DFT results

SnMoO4 in I41md by PET-OMat-S (machine-learned potential) (remark: not the ground state) -> lowest optical-branch frequency at the BZ center (negative for an imaginary mode) 123.9 cm^-1
Ag4Cu(001) surface in Cmcm, t_film = 6.0 Å by SOGGA (remark: doubtful: it includes the strain energy of another functional's geometry) -> specific surface energy 1.27 J/m²
V3Mo(010) surface in Cmcm, t_film = 8.4 Å by EV93 -> electron work function 4.15 eV
YRhZn, (10-10)-oriented film, thickness ≈ 12 Å, indices referred to the ordered cell, Pd substituted for the outermost Rh by GGA-PBEsol -> average nearest-neighbor distance 2.670 angstrom, thickness between the outermost atoms 10.74 angstrom, substituent–host nearest-neighbor distance in the film 2.648 angstrom
Y2GeCl2, sheet by rev-vdW-DF2 -> electron affinity χ 4.51 eV
Zr2VMnGe2(001) surface in P-4m2, t_film = 21.2 Å by r²SCAN (remark: doubtful) -> net spin moment 0.33 μ_B/atom
Te in Pm-3m, (111) surface, 9.1 Å film by r²SCAN -> specific surface energy 0.38 J/m²
WMo2Pt in Amm2, Ta substituting for Mo (site 2 of 3), 1 in 16 by r²SCAN -> electronic density of states near the Fermi level (within about 0.4 eV) 0.791 states/eV per atom
Li3TaO4(010) surface in C2/m, t_film = 6.1 Å by r²SCAN+D3(BJ)-ATM -> calculated band gap Eg 4.85 eV [measured: bulk Li3TaO4 (alloy, Fm-3m): band gap = 4.65 eV]
In5PAs4(100) surface in Imm2, t_film = 4.3 Å by GGA-PBEsol -> electron affinity χ 3.63 eV
Ru2IrCuAl2 in P4/mmm by PET-MAD-S 1.6 (machine-learned potential) -> bulk elastic modulus 212 GPa
ScAg2CoF7 in Imma by HSE (remark: not the ground state) -> highest spin moment of any atom 2.700 μ_B
Fe6ZrGe4(0001) surface in R-3m, t_film = 13.1 Å by SOGGA (remark: not the ground state) -> electron work function 4.98 eV
ZrSnS4 in Imma by r²SCAN -> lattice parameter along the a axis 7.341 angstrom, b 7.382 angstrom, unit-cell edge length c 10.59 angstrom, volumetric mass density 3.915 g/cc, average nearest-neighbor distance 2.563 angstrom, closest atom–atom distance 2.559 angstrom
Ca5InGa2 in Fmmm, point defect V_Ca^{×} (14-fold site), supercell size: 32 atoms, reference: pure elements by r²SCAN -> formation energy 1.45 eV
MnSe2O5 in C2/c, point defect Se_i^{×}, 32 atoms per supercell by r²SCAN -> total spin magnetic moment of the cell 20 μ_B, highest spin moment of any atom 4.383 μ_B
MnRhSb in F-43m, (110) surface, 4.2 Å film by WC -> electronic density of states near the Fermi level (within about 0.2 eV) 0.704 states/eV per atom, electron spin polarization in an energy window around EF -34.37 %, highest spin moment of any atom 3.834 μ_B
Co4Ni5 in I4/mmm, (001) surface, 5.2 Å film by r²SCAN -> specific surface energy 2.51 J/m²
SnPtO4 in P2/m, Sb substituting for Sn, 1 in 4 by HSE (remark: doubtful: it includes the strain energy of another functional's geometry) -> ΔE_sub 1.44 eV
Ta3WMo2 in P4/mmm, (101) surface, 9.1 Å film by HSE -> electronic density of states near the Fermi level (within about 0.2 eV) 0.625 states/eV per atom
NbSe2 in Cm by LDA -> calculated band gap Eg 0.00 eV [measured: NbSe2 (trigonal prismatic polymorph): band gap = 0 eV (a metal, no gap)]
RbMgAgTe2 in I-4m2 by HSE -> enthalpy of formation -0.91 eV per atom
Mg3Cd3S5Se in Pm, point defect Ag_Mg (site 3 of 3), sublattice concentration 1/6 by r²SCAN+rVV10 (remark: doubtful: the moment doesn't fit the electron count, so bands are partly filled on this k-mesh) -> total spin magnetic moment of the cell 0.746 μ_B, highest spin moment of any atom 0.149 μ_B
In5GaP4As2 in P3m1, point defect O_i^{×}, supercell size: 36 atoms, reference: pure elements by LDA (remark: doubtful: it includes the strain energy of another functional's geometry) -> formation energy -1.81 eV
MoTlOCl4 in C2, nanosheet, 2-layer stack by MS-PBEl -> electron affinity χ 5.31 eV
Cd3Hg2Se5(11-20) surface in R3m, t_film = 6.5 Å by HSEsol -> calculated lowest direct bandgap 1.827 eV
W7Mo5 in Cmmm, neutral W-on-Mo antisite (site 2 of 3), 24-atom cell, Mo-rich by HSE (remark: doubtful: it includes the strain energy of another functional's geometry) -> formation energy -0.03 eV
Zn2SiO4-V by AM05 -> calculated width of the largest electronic gap close to EF 2.490 eV, calculated HOMO-LUMO energy gap ΔEHL 2.490 eV [measured: Zn2SiO4 (willemite, R-3): band gap = 5.4 eV]
YScIn2N4 in C2/m by TASK -> calculated width of the largest electronic gap close to EF 1.994 eV, calculated HOMO-LUMO energy gap ΔEHL 1.994 eV
La3Pt2Ge4 in C2/m by r²SCAN -> enthalpy of formation -1.11 eV per atom
Pt8Sn(001) surface in I4/mmm, t_film = 4.0 Å by r²SCAN+SOC -> electronic density of states near the Fermi level (within about 0.2 eV) 1.150 states/eV per atom
AgCu in P4/mmm, (110) surface, 6.1 Å film by HSE -> calculated band gap Eg 0.00 eV